Within DFT (PBEsol), Na2PdC2 (space group P-3m1) (+2% biaxial strain in the (0001) plane) is found to have a lattice parameter a of 4.548 Å, a c of 5.202 Å, a mass density of 3.144 g/cm³, an average nearest-neighbor distance of 1.972 Å, a minimum distance from Pd to its nearest neighbors of 1.966 Å and a longest Pd–neighbour distance in the first coordination sphere of 1.966 Å. When unstrained Na2PdC2 (P-3m1) is measured, a = 4.464 Å (powder diffraction).